{"formula": "rhombohedral ordered Ti0.5Zr0.5O2", "sg": "R-3m, #166", "xc": "PBEsol", "average volume per atom [A^3/atom]": 10.0}
{"formula": "rock-salt zinc oxide", "sg": "Fm-3m, #225", "xc": "PW91", "average volume per atom [A^3/atom]": 10.1, "experiment": "ZnO (P63mc): volume = 11.90 Å³/atom (293 K, diffraction)"}
{"formula": "tetragonal AlCoLa2O6", "sg": "P4/mmm, #123", "case": "-1% biaxial strain in the (100) plane", "xc": "PBE", "average volume per atom [A^3/atom]": 11.0}
{"formula": "orthorhombic hafnium silicate", "sg": "Fmmm, #69", "case": "-0.8% uniaxial strain along [010]", "xc": "r2SCAN", "average volume per atom [A^3/atom]": 23.3, "experiment": "unstrained HfSiO4 (I41/amd): volume = 10.73 Å³/atom (diffraction)"}
{"formula": "trigonal CHfMoN", "sg": "P3m1, #156", "xc": "SevenNet-l3i5 (machine-learned potential)", "average volume per atom [A^3/atom]": 11.1}
{"formula": "rhombohedral CoOTeZn", "sg": "R3m, #160", "case": "+0.5% biaxial strain in the (0001) plane", "xc": "SevenNet-l3i5 (machine-learned potential)", "average volume per atom [A^3/atom]": 16.3}
{"formula": "CaF2-type cobalt disilicide", "case": "-0.5% biaxial strain in the (001) plane", "xc": "PBEsol", "average volume per atom [A^3/atom]": 12.5, "experiment": "unstrained CoSi2 (Fm-3m): volume = 12.87 Å³/atom (diffraction)"}
{"formula": "tetragonal AlO6ScY2", "sg": "I4/m, #87", "case": "at 4 GPa", "xc": "PBEsol", "average volume per atom [A^3/atom]": 10.8}
{"formula": "hexagonal Ba2H3NO6", "sg": "P-62m, #189", "case": "+1% uniaxial strain along [0001]", "xc": "PET-MAD-S 1.6 (machine-learned potential)", "average volume per atom [A^3/atom]": 13.3, "experiment": "unstrained Ba2H3NO6 (P-62m): volume = 13.09 Å³/atom (150 K, diffraction)"}
{"formula": "trigonal ordered ZnS0.5Se0.5", "sg": "P3m1, #156", "case": "+1% biaxial strain in the (0001) plane", "xc": "Stillinger-Weber (force field)", "average volume per atom [A^3/atom]": 21.6}
{"formula": "YAlO3", "sg": "P3m1", "xc": "r2SCAN", "average volume per atom [A^3/atom]": 12.2, "experiment": "YAlO3 (P63/mmc): volume = 12.34 Å³/atom (diffraction)"}
{"formula": "B2 NiAl", "sg": "Pm-3m", "case": "-1.6% biaxial strain in the (111) plane", "xc": "PBE", "average volume per atom [A^3/atom]": 11.8, "experiment": "unstrained NiAl (Pm-3m): volume = 11.96 Å³/atom (diffraction)"}
{"formula": "SnPbSi2Ge4", "sg": "Fmm2", "case": "-4.5% biaxial strain in the (001) plane", "xc": "LDA", "average volume per atom [A^3/atom]": 22.9}
{"formula": "rhombohedral ordered GaP0.25As0.75", "sg": "R3m, #160", "xc": "GFN1-xTB (tight binding)", "average volume per atom [A^3/atom]": 23.6}
{"formula": "Mo7Ir3", "sg": "P3m1", "xc": "PBEsol", "average volume per atom [A^3/atom]": 14.9}
{"formula": "orthorhombic FeMnNi5Pt", "sg": "Immm, #71", "xc": "PBEsol", "average volume per atom [A^3/atom]": 11.4}